{"formula": "CoV2S4", "sg": "Fd-3m", "xc": "r²SCAN", "formation energy from the elements [eV atom⁻¹]": -1.01}
{"formula": "Ba2FeZrO6", "sg": "R-3m", "xc": "r2SCAN+U", "average volume per atom [Å3/atom]": 13.6}
{"formula": "hexagonal Ba3MnSe5", "sg": "P63/m, No. 176", "xc": "r²SCAN", "r²SCAN-calculated μ_0M_s [T]": 0.00}
{"formula": "monoclinic HfTa3B4", "sg": "Pm, No. 6", "xc": "r²SCAN", "theoretical band gap Eg [eV]": 0.00}
{"formula": "pyrophanite (MnTiO3)", "sg": "R-3", "xc": "r2SCAN+U+rVV10", "net spin moment [μ_B/atom]": 0.00}
{"formula": "monoclinic iridium diphosphide (IrP2)", "sg": "P21/c, No. 14", "xc": "HSE", "theoretical smallest direct band-gap energy Eg,dir [eV]": 2.12}
{"formula": "tetragonal CaTiN2", "sg": "P4/nmm, No. 129", "xc": "r²SCAN", "crystal density [g/cc]": 3.58, "ΔE vs. competing phases [meV/atom]": -91, "E_coh [eV atom⁻¹]": 5.72}
{"formula": "rhombohedral NiMnI2", "sg": "R3m, No. 160", "xc": "HSE", "theoretical band gap Eg [eV]": 1.27}
{"formula": "tetragonal Mn4Co4N", "sg": "I4/mmm, No. 139", "xc": "r²SCAN", "bulk modulus [GPa]": 171}
{"formula": "triclinic lithium magnesium borate (LiMgBO3)", "sg": "P-1, No. 2", "xc": "HSE", "average volume per atom [Å3/atom]": 9.5}
{"formula": "cubic Hf2FeNi", "sg": "Fm-3m, No. 225", "xc": "r²SCAN", "formation energy from the elements [eV atom⁻¹]": -0.25}
{"formula": "NiCoO3", "sg": "R3", "xc": "r2SCAN+rVV10", "crystal density [g/cc]": 6.40, "ΔE vs. competing phases [meV/atom]": -5, "E_coh [eV atom⁻¹]": 4.95}
{"formula": "TiRhGe", "sg": "Pnma", "xc": "r²SCAN", "average volume per atom [Å3/atom]": 15.1}
{"formula": "orthorhombic silver titanate (Ag2TiO3)", "sg": "Imm2, No. 44", "xc": "r2SCAN+rVV10", "formation energy from the elements [eV atom⁻¹]": -1.67}
{"formula": "tetragonal SmPd2O4", "sg": "I41/a, No. 88", "xc": "GGA-PBE", "formation energy from the elements [eV atom⁻¹]": -1.57}
{"formula": "tetragonal TlAlTe2", "sg": "I-4m2, No. 119", "xc": "r²SCAN", "formation energy from the elements [eV atom⁻¹]": -0.49}
{"formula": "triclinic Bi13O12Cl15", "sg": "P-1, No. 2", "case": "no spin", "xc": "r2SCAN+rVV10", "G [GPa]": 17.8, "tensile modulus [GPa]": 45.2}
{"formula": "PdRuO4", "sg": "Cmmm", "case": "double counting: following, kelvin: 600", "xc": "PBEsol+DMFT at 600 K", "proportion of states on the magnetic ions at the poorer edge of the DMFT band gap, defined as 0 if the gap is absent or set by a broad band [%]": 0.0}
{"formula": "KC8Cl", "sg": "P3m1", "xc": "r2SCAN+rVV10", "average volume per atom [Å3/atom]": 14.3}
{"formula": "tetragonal LiMn2F5", "sg": "I41/amd, No. 141", "xc": "r2SCAN+U", "formation energy from the elements [eV atom⁻¹]": -2.92}
{"formula": "tetragonal Mn2Fe2AuZn", "sg": "P4/nmm, No. 129", "xc": "r²SCAN", "net spin moment [μ_B/atom]": 0.00}
{"formula": "orthorhombic Ta2NbO6", "sg": "Immm, No. 71", "xc": "r²SCAN", "net spin moment [μ_B/atom]": 0.00}
{"formula": "monoclinic Li2IrO4", "sg": "P2/c, No. 13", "xc": "r²SCAN", "energetic preference for ferromagnetism over the lowest-lying alternative ordering [meV per magnetic atom]": -240}
{"formula": "rhombohedral barium hexafluorozirconate (BaZrF6)", "sg": "R-3m, No. 166", "xc": "r²SCAN", "net spin moment [μ_B/atom]": 0.00}
{"formula": "monoclinic Ba2LaNbO6", "sg": "C2/m, No. 12", "xc": "GGA-PBE", "crystal density [g/cc]": 6.09, "ΔE vs. competing phases [meV/atom]": 6, "E_coh [eV atom⁻¹]": 6.39}
{"formula": "Ba2VSi2O7Br", "sg": "P4bm", "xc": "a learned potential, Reuss's bound at 300 K, on a structure that the potential relaxed and DFT didn't", "MLIP-predicted bulk modulus (Reuss average) at 300 K [GPa]": 92}
{"formula": "orthorhombic ZnInSbTe", "sg": "Pmn21, No. 31", "xc": "r2SCAN+rVV10", "net spin moment [μ_B/atom]": 0.00}
{"formula": "Ti3RhC2", "sg": "P63/mmc", "xc": "r²SCAN", "net spin moment [μ_B/atom]": 0.00}
{"formula": "tetragonal CsMn2N2", "sg": "I4/mmm, No. 139", "xc": "r²SCAN", "net spin moment [μ_B/atom]": 0.00}
{"formula": "rhombohedral Tl2PbSnF6", "sg": "R3, No. 146", "xc": "r2SCAN+rVV10", "theoretical band gap Eg [eV]": 3.04}
{"formula": "HfMnP", "sg": "Pnma", "xc": "GGA-PBE", "net spin moment [μ_B/atom]": 0.64, "measured": "saturation moment per atom 0.6667 μB (orthorhombic TiNiSi-type, 2 K, magnetometry)"}
{"formula": "orthorhombic TlBiSnS4", "sg": "Pmma, No. 51", "xc": "HSE", "theoretical band gap Eg [eV]": 1.60}